Within DFT-LDA, ZnPbAsSb (space group I2<sub>1</sub>2<sub>1</sub>2<sub>1</sub>, #24) is found to have a volume per atom of 28.7 Å^3/atom. AcZnAsO (space group P4/nmm) was studied in HSE06 hybrid DFT, where its volume per atom equals 20.4 Å^3/atom. Within DFT (PBEsol), NaScP<sub>2</sub>O<sub>7</sub> (space group C2, #5) is found to have a volume per atom of 11.8 Å^3/atom. Experiment gives NaScP2O7 (P21/c) a volume of 13.09 Å³/atom (293 K, diffraction). Within HSE06 hybrid DFT, TaAuZn<sub>2</sub> (space group Cmmm, #65) is found to have a volume per atom of 16.0 Å^3/atom. CaAgAs (space group P-62m, #189) was studied in revTPSS, where its volume per atom equals 21.1 Å^3/atom. Experiment gives it a volume of 21.32 Å³/atom (diffraction). Within HSE06 hybrid DFT, Cd<sub>2</sub>CuP<sub>2</sub>O<sub>8</sub> (space group P-1, #2) is found to have a volume per atom of 12.8 Å^3/atom. In experiments on Cd2CuP2O8 (P-1), the volume is 12.51 Å³/atom (295 K, diffraction). BaS3 (space group Aea2) was studied in HSE06 hybrid DFT, where its volume per atom equals 28.9 Å^3/atom. In the lab, BaS3 (P21212) shows a volume of 24.16 Å³/atom (diffraction). Ti2TaZn (space group P4/mmm) was studied in DFT (PBEsol), where its volume per atom equals 16.0 Å^3/atom. Rb<sub>3</sub>TeF (space group Pm-3m, #221) was studied in r2SCAN meta-GGA, where its volume per atom equals 33.8 Å^3/atom. In2HfSiO7 (space group Cm) was studied in HSE06 hybrid DFT, where its volume per atom equals 13.6 Å^3/atom. TiAuAl (space group Cmcm, #63) was studied in HSE06 hybrid DFT, where its volume per atom equals 16.2 Å^3/atom. Cr<sub>2</sub>Ir<sub>2</sub>C (space group C2/m, #12) was studied in SevenNet-l3i5 (machine-learned potential), where its volume per atom equals 11.6 Å^3/atom. B-V<sub>2</sub>O<sub>5</sub> was studied in SevenNet-0+D3(BJ) (machine-learned potential), where its volume per atom equals 10.4 Å^3/atom. When V2O5 (Pmmn) is measured, the volume is 12.65 Å³/atom (diffraction). CuAuO2 (space group P21/m) was studied in rev-vdW-DF2, where its volume per atom equals 13.3 Å^3/atom. Within DFT-LDA, chalcopyrite AgGaS<sub>2</sub> is found to have a volume per atom of 20.5 Å^3/atom. Experiment gives it a volume of 21.15 Å³/atom (diffraction). Within r2SCAN meta-GGA, ZrAgPdSn (space group F-43m, #216) is found to have a volume per atom of 18.7 Å^3/atom.